As measured, TaPtSi (Pnma) has a = 6.399, b = 3.815, c = 7.367 Å (powder XRD, on the paper's own axes). r²SCAN predicts that TaPtSi (Pnma) has a density of 14.80 g/cm³, a mean distance to the nearest neighbour of 2.472 Å, a lattice constant a of 6.442 Å, a lattice constant b of 3.804 Å, a lattice constant c of 7.399 Å and a mean distance from the Ta site to its 15 nearest neighbours of 2.972 Å.